Calculated properties

crystal  space group  theory  volume [Å³ per atom]  expt.
LiGdF4  No. 88  B3LYP  13  -
monoclinic B2S3  No. 14  PET-OMat (a learned potential that was trained on PBE), at its own relaxed structure and not DFT's  28  volume 20.04 Å³/atom (diffraction)
V5Si3  No. 140  MACE-MPA-0 (a learned potential that was trained on PBE), at its own relaxed structure and not DFT's  13  volume 13.21 Å³/atom (diffraction)
calomel (HgCl)  -  SCAN  28  volume 27.35 Å³/atom (diffraction)
L12 ScPt3  No. 221  GGA-PBE  16  volume 15.50 Å³/atom (diffraction)
BaFeF4  Cmc21  r2SCAN+U  15  volume 15.33 Å³/atom (diffraction)
half-Heusler TiPtSn  -  SCAN  19  volume 19.48 Å³/atom (diffraction)
EuIrGe3  No. 107  vdW-DF2  22  -
α-ThSi2-type LaSi2  -  r²SCAN  22  -
PbFCl-type BiOBr  -  r2SCAN+D4  21  volume 20.64 Å³/atom (diffraction)
HfAu  No. 129  GGA-PBE  20  -
La2O2(SO4)  No. 15  rVV10  14  -
lacunar spinel GaV4S8  No. 216  GGA-PBE  18  volume 17.34 Å³/atom (diffraction)
fcc Ir  Fm-3m  DFT-LDA  14  volume 14.15 Å³/atom (diffraction)
CsCeCdSe3  No. 63  HSE  34  volume 32.91 Å³/atom (153 K, diffraction)
fluorite-type LaH2  No. 225  GGA-PBE  15  volume 15.09 Å³/atom (diffraction)